Calculated properties

Compound	Symmetry	Case	Theory	Remark	Volume per atom [Å³/atom]	measured
MnFe2Si	Fm-3m	+1.5% biaxial strain in the (001) plane	MACE-MPA-0 (machine-learned potential)	-	11.0	unstrained MnFe2Si (Fm-3m): volume = 10.92 Å³/atom (diffraction)
tetragonal PdCoCaGe2	I-4m2, tetragonal	-	DFT (PBEsol)	-	17.0	-
monoclinic Au9CuAg2	C2/m, monoclinic	+1.5% biaxial strain in the (100) plane	hybrid DFT (HSE06)	-	17.4	-
MnCo2In3	P4/mmm	-	SevenNet-0 (machine-learned potential)	-	16.4	-
cubic RuY	Pm-3m, cubic	-1.5% uniaxial strain along [111]	WC	-	19.0	-
PbSnZn2Te4	P3m1	-	DFT (PBEsol)	-	34.7	-
Sc4Sb2PS	P4/mmm	-	mBEEF	-	22.0	-
monoclinic Hf3ZrSi3Ge	Pm, monoclinic	-	SG4	-	17.0	-
SiSe2	C2/c	-	DFT (PBEsol)	-	25.4	SiSe2 (Ibam): volume = 28.28 Å³/atom (diffraction)
CaCrRh2	P4/mmm	at 3 GPa	SevenNet-l3i5 (machine-learned potential)	-	16.1	-
orthorhombic RhLaMg2	Cmcm, orthorhombic	-	DFT (PBEsol)	-	22.4	-
tetragonal TiCs2ClBr5	I4mm, tetragonal	-	OFR2	-	32.4	-
Fe3Ir	P4/mmm	-	PET-OMat-S (machine-learned potential)	-	12.8	-
monoclinic AuGe4BiSb4	P2, monoclinic	at 3 GPa	DFT (PBEsol)	-	23.1	-
orthorhombic BiSc4Se3	Pmmm, orthorhombic	+1.2% uniaxial strain along [010]	DFT (r2SCAN)	-	22.3	-
monoclinic Fe5Pt	C2/m, monoclinic	no spin	hybrid DFT (HSE06)	-	11.0	-
orthorhombic Co5Ta3	Cmmm, orthorhombic	at 8 GPa	EAM (force field)	doubtful: it relaxed to a cell whose proportions differ from the given one's by over 8%	12.6	-
orthorhombic C2Cl4N3Bi	Cmcm, orthorhombic	-	rVV10	-	20.5	-
monoclinic WMoTa2Si2C6	Cm, monoclinic	+2.4% biaxial strain in the (001) plane	DFT (r2SCAN)	-	12.7	-
L21 SnCuNi2	-	-	DFT (PBEsol)	-	12.8	volume = 13.05 Å³/atom (diffraction)
tetragonal PdIr3Ce2Si4	P-4m2, tetragonal	-	HSEsol	doubtful	17.0	-
rhombohedral Ge3Bi2Se6	R3m, rhombohedral	at 2 GPa	rev-vdW-DF2	-	24.5	-
orthorhombic Co8Ir4AlTaTi2	Fmm2, orthorhombic	-	DFT (r2SCAN)	-	12.8	-
Pd6SbTe2	I4mm	+1% biaxial strain in the (001) plane	PET-OMAD-S (machine-learned potential)	-	18.8	-